SevenNet-0 (machine-learned potential) run on Rh₃Al (No. 59) finished: volume = 14.1 Å³/atom
HISS run on Nb₂Se₃ (No. 11) finished: calculated band gap = 0.00 eV; vs measured: band gap = 0 eV (a metal, no gap)
DFT-HSE06 run on BaAg₂Ge₂ (No. 139), +2.4% uniaxial strain along [100] finished: density of states within about 0.2 eV of the Fermi level = 0.317 states/eV per atom
DFT-r2SCAN run on monoclinic fergusonite LuNbO₄ finished: volume = 11.9 Å³/atom
PET-OMAD-S (machine-learned potential) run on ZnSnAs2 (Ama2) finished: bulk modulus = 57 GPa
vdW-DF-C09 run on Cu₂HgGeSe₃Te (No. 8) finished: calculated band gap = 0.00 eV
DFT-PBEsol run on CdZn₂O₃ (No. 156) finished: shear modulus (Hill average) = 25.45 GPa, Young's modulus (Hill average) = 71.51 GPa, elastic constant C11 = 165.4 GPa, elastic constant C12 = 98.27 GPa, elastic constant C13 = 96.01 GPa, elastic constant C33 = 225.8 GPa
DFT-r2SCAN run on high-temperature tetragonal NbPO₅ finished: volume = 12.1 Å³/atom; vs measured: NbPO5 (P4/n): volume = 11.97 Å³/atom (298 K, diffraction)
DFT-r2SCAN run on ScCo2TaO6 (R3) finished: formation energy = -2.43 eV/atom
r2SCAN+D3(BJ)-ATM run on C₁₆F₈I₂ (No. 14), at 6 GPa finished: hole mass (harmonic mean over directions) = 1.747 m_e
DFT-r2SCAN run on ordered Ta₀.₂₅Nb₀.₇₅W₀.₅Mo₁.₅ (No. 71), at 12 GPa finished: longest distance from Nb to its first shell of neighbours = 2.753 Å, change in volume = -4.304 %
DFT-PBEsol run on InTaO₄ (No. 63), -1.6% biaxial strain in the (001) plane finished: mean electron effective mass = 0.57 m_e
PBEsol+DMFT run on Fe₂O₃ (No. 206) finished: largest lasting moment of a d shell in the paramagnet = 4.726 μB, largest instantaneous moment of a d shell = 4.751 μB
PET-MAD-S 1.6 (machine-learned potential) run on K2TiPoO6 (Fm-3m) finished: volume = 12.9 Å³/atom
DFT-HSE06 run on CoFe (No. 62) finished: density of states within about 0.2 eV of the Fermi level = 0.289 states/eV per atom, spin polarisation near the Fermi level = -27.99 %, largest spin moment on one atom = 3.239 μB; vs measured: CoFe (Pm-3m): ordered moment = 2.9 μB (for Fe)
LDA+SOC run on Al2W2O7 (C2/m) finished: calculated band gap = 0.00 eV
DFT-r2SCAN run on TiZr₂C₂ (No. 71), +1% biaxial strain in the (001) plane finished: density of states within about 0.2 eV of the Fermi level = 0.502 states/eV per atom, energy relative to the unstrained cell = 3.729 meV/atom, mean in-plane stress, positive in tension = 4.077 GPa
HSE12s run on Sb₂SSe₂ (No. 160) finished: calculated smallest direct gap = 0.671 eV; vs measured: Sb2SSe2 (alloy, Pnma): band gap = 1.25 eV (nanostructure, optical absorption)
DFT-PBEsol run on Ba₂UCuO₆ (No. 87) finished: net magnetic moment = 0.10 μB/atom
HSE12s run on WSCl4 (P-1) finished: calculated band gap = 2.77 eV
evGW0@r2SCAN run on Au₂CdSiS₃Se (No. 8) finished: calculated band gap = 1.79 eV
DFT-PBEsol run on Be₂CuAlTe₄ (No. 121) finished: elastic constant C13 = 44.97 GPa, elastic constant C33 = 90.05 GPa, elastic constant C44 = 41.45 GPa, Poisson's ratio (Hill average) = 0.272, longitudinal speed of sound in a polycrystal = 4.392 km/s, transverse speed of sound in a polycrystal = 2.459 km/s
DFT-PBEsol run on Ag₂CuF₄ (No. 64), +0.5% biaxial strain in the (001) plane finished: hole mass (harmonic mean over directions) = 1.591 m_e, largest spin moment on one atom = 0.640 μB, energy relative to the unstrained cell = 0.118 meV/atom, mean in-plane stress, positive in tension = 0.376 GPa
r2SCAN+D3(BJ) run on cyclododecasulfur (S), +2.4% biaxial strain in the (010) plane finished: energy relative to the unstrained cell = 1.388 meV/atom, mean in-plane stress, positive in tension = 0.476 GPa